CsMn2Br6 [C2/m] | r²SCAN+U+rVV10 | mean atomic volume 35.7 Å^3/atom
AlZn₅Ag₂ [Pbam, orthorhombic] | r2SCAN meta-GGA | mean atomic volume 15.1 Å^3/atom
VRb₃Te₂Se₂ [Fmm2, orthorhombic] | r²SCAN+rVV10 | mean atomic volume 37.6 Å^3/atom
CuAgRb₂Br₄Cl₂ [I4/mmm, tetragonal] | r²SCAN+U+rVV10 | mean atomic volume 27.4 Å^3/atom
La5Sc [P-62m] | r2SCAN meta-GGA | mean atomic volume 35.6 Å^3/atom
Cr₃Mo₂C₂ [C2/m, monoclinic] | r2SCAN meta-GGA | mean atomic volume 10.5 Å^3/atom
Ca12Cu5In [Immm] | r2SCAN meta-GGA | mean atomic volume 29.3 Å^3/atom
In₃Pt₂Ba₄ [C2/m, monoclinic] | r2SCAN meta-GGA | mean atomic volume 33.8 Å^3/atom
Cu5GaSi [Cmcm] | r2SCAN meta-GGA | mean atomic volume 12.5 Å^3/atom
AgCu₂Pd₆ [P6̄m2, hexagonal] | r2SCAN meta-GGA | mean atomic volume 14.7 Å^3/atom
CuNi₂ [Immm, orthorhombic] | r2SCAN meta-GGA | mean atomic volume 10.8 Å^3/atom
La₂SrSe₄ [Pnma, orthorhombic] | r²SCAN+rVV10 | mean atomic volume 29.7 Å^3/atom
C₁₈H₁₁ClN₃O₄Re [P1̄, triclinic] | r²SCAN+rVV10 | mean atomic volume 11.2 Å^3/atom
AlMn₃C [Pm3̄m, cubic] | r2SCAN meta-GGA | mean atomic volume 12.4 Å^3/atom
Zr₂Ge [I4/mmm, tetragonal] | r2SCAN meta-GGA | mean atomic volume 20.0 Å^3/atom
PtRa₂H₄ [I4/mmm, tetragonal] | r2SCAN meta-GGA | mean atomic volume 19.1 Å^3/atom
Fe₂EuAsN [Cmcm, orthorhombic] | r2SCAN meta-GGA | mean atomic volume 14.9 Å^3/atom
Y6Sb2AsTe3 [C2/m] | r²SCAN+rVV10 | mean atomic volume 28.5 Å^3/atom
PaI₄Cl [I4/m, tetragonal] | r²SCAN+rVV10 | mean atomic volume 42.1 Å^3/atom
CuGa2O(SeO3)3 [Pmna] | r2SCAN meta-GGA | mean atomic volume 13.2 Å^3/atom [measured: volume = 13.09 Å³/atom (173 K, diffraction)]
IrRh₃Ca₂Ge₄ [P4̄m2, tetragonal] | r2SCAN meta-GGA | mean atomic volume 17.9 Å^3/atom
Ni₃CuS₈ [R3̄, rhombohedral] | r2SCAN meta-GGA | mean atomic volume 15.5 Å^3/atom
RhPd₃Na₄O₈ [C2/m, monoclinic] | r2SCAN meta-GGA | mean atomic volume 11.8 Å^3/atom
UTl₅Te₄ [C2/m, monoclinic] | r²SCAN+rVV10 | mean atomic volume 34.4 Å^3/atom